First-principles data

Compound & Space group & Case & expt. & Method & Remark & Volume [Å³ per atom] \\
\hline
Ni$_5$Sn & Cmmm, #65 & - & - & HSE06 & doubtful & 12 \\
Ge$_3$C & R$\bar{3}$m, #166 & +2.4% biaxial strain parallel to (0001) & - & r²SCAN & - & 18 \\
BaCdSe$_2$O$_6$ & R$\bar{3}$, #148 & - & BaCdSe2O6 (Pnma): volume = 16.10 Å³/atom (273 K, diffraction) & LDA & - & 16 \\
BaSrScNbO$_6$ & Cm, #8 & +1% biaxial strain parallel to (001) & - & PET-MAD-S 1.6 (machine-learned potential) & - & 14 \\
CuAu & P6/mmm, #191 & - & CuAu (P4/mmm): volume = 14.39 Å³/atom (diffraction) & SOGGA & - & 16 \\
NaTlSe2 & R3m & - & - & r2SCAN-L & - & 26 \\
Hf$_3$ZrTi$_2$N$_6$ & P4/mmm, #123 & - & - & HSE06 & - & 11 \\
SrSnO3 & Cmcm & - & SrSnO3 (Pnma): volume = 13.07 Å³/atom (diffraction) & r²SCAN & - & 13 \\
LuN & F$\bar{4}$3m, #216 & - & LuN (Fm-3m): volume = 13.53 Å³/atom (diffraction) & PBEsol & - & 16 \\
Al$_2$PSb & Cm, #8 & - & - & PBEsol & - & 24 \\
Ca$_3$Se$_2$Te & P$\bar{3}$m1, #164 & under 1 GPa pressure & - & PBEsol & - & 27 \\
Ag2HgGeS4 & I-42m & - & - & PET-OMAD-S (machine-learned potential) & - & 22 \\